DFT results

[r2SCAN] VPt3 [P63/mmc]: atomic volume = 14.7 Å³/atom; vs measured: VPt3 (Pm-3m): volume = 14.59 Å³/atom (diffraction)
[LAK] TiCoNi2 [P4/mmm] (remark: doubtful): magnetic moment = 0.22 Bohr magnetons per atom
[r2SCAN] trigonal lithium hexafluorohafnate [#162], under 6 GPa pressure: volumetric change = -7.112 %
[AM05] tetragonal Zr₂NbGe₂ [#127]: computed bandgap energy = 0.00 eV
[HSE06] orthorhombic Ta₃Rh [#63]: E_form = -0.29 eV atom⁻¹
[r2SCAN] monoclinic Rb₂SrSn₂S₄ [#12]: atomic volume = 30.6 Å³/atom
[PBEsol] Cd2Zn2S3Se [P3m1] (remark: without LO-TO splitting): highest optical phonon frequency at Γ = 332 cm-1
[r2SCAN] orthorhombic Mo₂CoB₂ [#71]: lattice parameter a = 3.157 angstrom, cell parameter along the b axis = 4.543 angstrom, c = 7.083 angstrom, ρ = 8.906 g cm⁻³, mean nearest-neighbor separation = 2.089 angstrom; vs measured: a = 3.166, b = 4.568, c = 7.091 Å (powder XRD, on the paper's own axes)
[r2SCAN] zinc-blende indium nitride: E − E(R3m) = 4.90 meV per atom
[PBEsol] tetragonal ordered CdS₀.₄Se₀.₆ [#139]: atomic volume = 21.4 Å³/atom
[r2SCAN] CoCu2Sn4 [C2/m]: computed bandgap energy = 0.00 eV
[HSE06+D3(BJ)] orthorhombic SnSeTe [#71], under 4.5 GPa pressure: atomic volume = 29.1 Å³/atom
[CAM-B3LYP] monoclinic ordered Cu₂Zn₀.₅Cd₀.₅GeSSe₃ [#8], under 1.5 GPa pressure: computed bandgap energy = 3.78 eV
[PBEsol] tetragonal tungsten trioxide [#130], -0.75% [001] uniaxial strain: median optical excitation energy = 4.286 eV, stress along the uniaxial loading direction (positive for tension) = -1.663 GPa
[optB88-vdW+SOC] β-cobalt, parallel spins: average DOS within approximately ±0.4 eV of the Fermi level = 1.183 states/eV per atom, largest single-site spin moment (m_max) = 1.596 Bohr magnetons, largest orbital moment magnitude on any atom = 0.068 Bohr magnetons; vs measured: Co (cubic close-packed (fcc), nanocrystalline, Fm-3m): ordered moment = 1.8 μB (film, 21.6 nm, for Co, 300 K, SQUID magnetometry)
[GLLB-SC] α-cristobalite GeO2 [P41212]: average electron effective mass = 0.51 m0
[HSE06] CaTiPb2O6 [F-43m] (remark: doubtful): mh* (harmonic average over directions) = 1.312 m0
[LDA] orthorhombic Pt₂Co₅Cu [#65]: magnetic moment = 1.08 Bohr magnetons per atom
[HSE06] Ca3Ag2Ga [P4/mmm]: lowest zone-centre optic mode frequency (negative when imaginary) = 61.47 cm-1
[SevenNet-l3i5 (machine-learned potential)] hexagonal NaGaPH [#186] (remark: without LO-TO splitting): highest optical phonon frequency at Γ = 1482 cm-1
[optB88-vdW] Sn2Te3 [R-3m], +3% biaxial strain in the (0001) plane, other dimensions held: average DOS within approximately ±0.2 eV of the Fermi level = 0.564 states/eV per atom
[HSE06] monoclinic Pb₃Sb₂O₈ [#12], -3% biaxial strain parallel to (001): computed bandgap energy = 3.12 eV
[HSE06+D3(BJ)] monoclinic HfTaSnS₆ [#8]: computed bandgap energy = 0.00 eV
[LDA] tetragonal Ru₂Ir₉Co [#123], +2.4% biaxial strain parallel to (001) (remark: doubtful): magnetic moment = 0.02 Bohr magnetons per atom
[PET-MAD-S 1.6 (machine-learned potential)] triclinic ordered Mg₀.₂₅Cd₀.₂₅Hg₀.₅Se [#2], +1.2% biaxial strain parallel to (010): atomic volume = 27.6 Å³/atom
[N12-SX] orthorhombic Rb₃AgH₄ [#44]: computed minimum vertical band gap = 2.928 eV
[HSE06+D3] trigonal ordered In₀.₅Al₀.₅S₀.₂₅Te₀.₇₅ [#156], +2% biaxial strain in (0001), no Poisson relaxation: computed minimum vertical band gap = 1.024 eV, mh* (harmonic average over directions) = 0.399 m0, energy difference ΔE with respect to the unstrained lattice = 6.506 meV per atom, ⟨σ∥⟩ (tension positive) = 1.585 GPa
[rev-vdW-DF2] rhombohedral Ge₃Bi₂Te₆ [#166]: atomic volume = 30.4 Å³/atom; vs measured: Ge3Bi2Te6 (R3m): volume = 28.37 Å³/atom (diffraction)
[LDA] tetragonal TaAu [#123]: atomic volume = 16.7 Å³/atom
[MACE-MPA-0 (machine-learned potential)] monoclinic GaAl₄BP₆ [#8], +3% [010] uniaxial strain: energy difference ΔE with respect to the unstrained lattice = 5.806 meV per atom, stress along the uniaxial loading direction (positive for tension) = 3.143 GPa
[LDA (VWN)] D019 WIr₃ [#194] (remark: doubtful): average DOS within approximately ±0.2 eV of the Fermi level = 0.606 states/eV per atom
[MN15-L] tetragonal CoAlSn [#107]: average DOS within approximately ±0.2 eV of the Fermi level = 0.405 states/eV per atom, mean magnitude of the group velocity on the Fermi surface = 5.526 10⁵ m/s